## Cs2SnCl2At2 (I4/mmm), at 0.5 GPa
HSE06 results
V/N: 43.5 A^3/atom

## tungsten (Fd-3m), +1.5% (001) biaxial strain
PET-OMat-S (machine-learned potential) results
V/N: 17.0 A^3/atom
observed: unstrained W (Im-3m): volume = 15.85 Å³/atom (298 K, diffraction)

## WMo3S4Se2Te2 (P3m1), P3m1-ordered, unlike-pair fraction 4%
r2SCAN+D3(BJ) results
V/N: 20.2 A^3/atom

## MnFe (P-6m2), P-6m2-ordered, unlike-pair fraction 56%
MACE-MPA-0 (machine-learned potential) results
V/N: 11.1 A^3/atom